First-principles data

hexaindium heptasulfide (In6S7) in P21/m / DFT-r2SCAN / cohesive energy E_coh 3.39 eV atom⁻¹
hexavanadium tridecaoxide (V6O13) in C2/m / vdW-DF3-opt2 / cell volume per atom 11.4 Å^3/atom [observed: volume 11.49 Å³/atom (diffraction)]